Computed values

DFT-PBEsol predicts that BeCd6Se7 in R3 has a lowest optical phonon at the zone centre (negative if imaginary) of 43.82 cm⁻¹.
As measured, Ca2SiO4 (P21/c) has a volume of 14.02 Å³/atom (298 K, diffraction). WC predicts that K2NiF4-type Ca2SiO4 has a volume of 10.6 Å³ per atom.
DFT (r2SCAN) predicts that In2MnZnF6 in Fm-3m (-3% [110] uniaxial strain) has a largest spin moment on one atom of 4.420 μB, an orbital moment of the most magnetic element of 0.002 μB, an energy relative to the unstrained cell of 2.666 meV/atom and a uniaxial stress, positive in tension of -2.031 GPa.
WC gives B7Bi3As2Sb2 in R3m (remark: doubtful: it includes the strain energy of another functional's geometry) a formation energy of 0.51 eV per atom.
r2SCAN+D4 gives ZnAs2Te in R3m (remark: doubtful) an electron effective mass of 0.22 electron masses.
r2SCAN+D3(BJ) gives HfSe2 in R-3m a shear modulus (Hill average) of 18.50 GPa, a Young's modulus (Hill average) of 47.01 GPa, an elastic constant C11 of 124.6 GPa, an elastic constant C12 of 25.09 GPa and an elastic constant C13 of 8.66 GPa.
PET-OMat-S (machine-learned potential) gives CrMoIr2 in P2/m a formation energy of -0.26 eV per atom.
DFT-PBEsol predicts that HgBe4S5 in I-4 has a hole mass (harmonic mean over directions) of 0.840 m_e and a median energy of the optical transitions of 6.596 eV.
DFT-PBEsol predicts that Sn4SiCGe4 in P1 ((001) plane strained biaxially by +1%) has an energy relative to the unstrained cell of 1.735 meV/atom and a mean in-plane stress, positive in tension of 1.272 GPa.
DFT (r2SCAN) gives LaLuO3 in P3m1 a hole mass (harmonic mean over directions) of 1.234 m_e, a shear modulus (Hill average) of 34.37 GPa, a Young's modulus (Hill average) of 95.11 GPa, an elastic constant C11 of 231.6 GPa and an elastic constant C12 of 158.3 GPa.
DFT-PBEsol gives Fe2CoPd3Ni2 in R3m (pressure: 1.5 GPa) a volume of 12.3 Å³ per atom.
mBEEF predicts that MgIrLi2 in I4/mmm has a formation energy of -0.12 eV per atom.
hybrid DFT (HSE06) gives Pb3SeTe2 in P-3m1 a calculated smallest direct gap of 0.960 eV.
rev-vdW-DF2 gives NbPtS2Se2 in Pm (pressure: 3 GPa) a volume of 19.0 Å³ per atom.
In the lab, CuAlS2 (I-42d) shows an electron mass of 0.12 m_e (single crystal, exciton reflectivity analysis). hybrid DFT (HSE06) gives CuAlS2 in P4_2/m an electron effective mass of 0.76 electron masses.
AM05 predicts that Ca2LaAg2In7 in R-3m has a density of states within about 0.4 eV of the Fermi level of 0.440 states/eV per atom.
PET-MAD-S 1.6 (machine-learned potential) gives K3Rb3H4Cl2 in C2 a bulk modulus of 15 GPa.
DFT (r2SCAN) gives Zr4NbC4 in I4/m a lattice constant a of 7.332 Å, a lattice constant c of 4.722 Å, a density of 6.618 g/cm³ and a mean distance to the nearest neighbour of 2.218 Å.
r2SCAN+rVV10 gives BaCaHf2O6 in Fm-3m a calculated band gap of 4.24 eV.
DFT (r2SCAN) gives CdHfF6 in Fm-3m an onset of strong absorption (10 per μm) of 7.808 eV, a reflectance at 589 nm of 2.856 %, a refractive index at 589 nm of 1.407, an extinction coefficient at 589 nm of 0.000, a refractive index at 193 nm of 1.559 and an extinction coefficient at 193 nm of 0.000.
rVV10 predicts that C7H7ClO4 in P-1 ((010) biaxial strain, ε_∥ = +4.5%, ε_⊥ = 0) (remark: doubtful: the cell isn't fully relaxed) has an electron effective mass of 9.04 electron masses.
SevenNet-0+D3(BJ) (machine-learned potential) predicts that Ag2MnWO6 in R3 has a volume of 12.9 Å³ per atom.
DFT-PBEsol gives BaPbAg2Te2F2 in P4mm a volume of 22.9 Å³ per atom.
RPA@r2SCAN predicts that LiZr2Mo in P4/mmm has a formation energy of 0.15 eV per atom.